Simulation summary

NbS2Br2, point defect Te_Br in a sheet, 1-in-12 replacement; r2SCAN+D3(BJ)-ATM (remark: doubtful: it includes the strain energy of another functional's geometry); substitution energy: 2.1 eV
Na5InS4 in P21/m, (100) surface, 13.4 Å film; r2SCAN+D3(BJ); valence band maximum below the vacuum level: 4.3 eV
hexagonal SnCo3Ge2 in P6/mmm; r²SCAN; lattice parameter a: 5.121 Å; lattice parameter c: 3.778 Å
tetragonal K2LiAg3V2O8 in P-4; HSE06; calculated band gap E_g: 3.3 eV
trigonal BaLaAu2Sn2 in P-3m1; PBEsol; c33: 57.83 GPa; c44: 24.04 GPa; ν_VRH: 0.279; polycrystalline longitudinal sound velocity: 3.229 km/s; transverse elastic wave velocity in the polycrystal: 1.787 km/s; θ_D from the mean sound velocity: 196.0 K
artroeite (H2PbAlO2F3); SevenNet-l3i5 (machine-learned potential); average volume per atom: 11 Å^3/atom; vs observed: volume = 11.03 Å³/atom (diffraction)
monoclinic ordered In0.5Ga0.5S in C2/c, (100)-oriented surface, film 11.7 angstroms in thickness; r2SCAN+SOC; surface energy σ: 0.1 J m-2
monoclinic Ta4MoSe10 in Cm, point defect V_Ta (q = 0) (site 1 of 4), 45-atom host supercell, chemical potentials taken from the elemental phases; r2SCAN-L (remark: doubtful: it includes the strain energy of another functional's geometry); formation enthalpy: 4.1 eV
monoclinic InGaAl4Se6 in Cm; rev-vdW-DF2; electron effective mass m*: 0.26 m_0
tetragonal NbPd8 in I4/mmm; r²SCAN; lattice parameter a: 8.308 Å; lattice parameter c: 3.940 Å; calculated density: 11.53 g cm⁻³; average nearest-neighbor distance: 2.730 Å; avg. distance from Pd to its 12 NNs: 2.778 Å
tetragonal Co2AlGe in P4/mmm, point defect Al_Co (q = 0), 32-atom host supercell, chemical potentials taken from the elemental phases; PBEsol; formation enthalpy: 2.0 eV
triclinic In2CrMnO6 in P1; PBEsol+DMFT; largest persistent d-electron local moment in the paramagnet: 3.898 μB; largest instantaneous d-shell magnetic moment: 3.970 μB
platinum, (311)-oriented surface, film 5.9 angstroms in thickness; HSE12s; DOS near E_F (about ±0.2 eV): 0.653 states/eV per atom
orthorhombic Ga2AlPAs2 in Imm2; PET-OMat-S (machine-learned potential); bulk modulus: 67 GPa
cubic Ba2ZrMnO6 in Fm-3m; mBJ (remark: not the ground state; doubtful); electron effective mass m*: 1.00 m_0
monoclinic Ti8AlC4 in C2/m, point defect Al_C (q = 0), 26-atom host supercell, chemical potentials taken from the elemental phases; r2SCAN+D3(BJ) (remark: doubtful: it includes the strain energy of another functional's geometry); formation enthalpy: 5.5 eV
MgHgZn2TeSe3 in P1; r²SCAN; E_form: -0.8 eV/atom
SrIr2As2 in I4/mmm, (100) surface, 6.1 Å film; HSE06; DOS near E_F (about ±0.2 eV): 0.329 states/eV per atom
tetragonal ordered PbSe0.5Te0.5 in P4/nmm, (001)-oriented surface, film 12.6 angstroms in thickness; LDA; electron affinity χ: 3.9 eV
trigonal Pt3TeSSe4 in P3m1, point defect Bi_Se (site 4 of 4), 1-in-16 replacement; HSEsol; DOS near E_F (about ±0.4 eV): 0.171 states/eV per atom
rhombohedral V9W4 in R-3m, point defect v_V (q = 0) (6-fold site), 52-site supercell; r2SCAN+SOC; DOS near E_F (about ±0.4 eV): 0.853 states/eV per atom
monoclinic CaP2O4H4 in C2/c, point defect V_O (q = 0) (2-fold site), 44-site supercell; HSE06+D3(BJ); calculated max. energy gap near E_F: 5.316 eV; calculated gap between the highest occupied and lowest unoccupied levels: 5.316 eV
tetragonal Ba2CaCr2O6 in I4/mmm; PBEsol+DMFT; largest persistent d-electron local moment in the paramagnet: 2.886 μB; largest instantaneous d-shell magnetic moment: 3.036 μB
tetragonal manganese disilicide in I4/mmm, (001)-oriented surface, film 14.6 angstroms in thickness; PBEsol; surface energy σ: 2.3 J m-2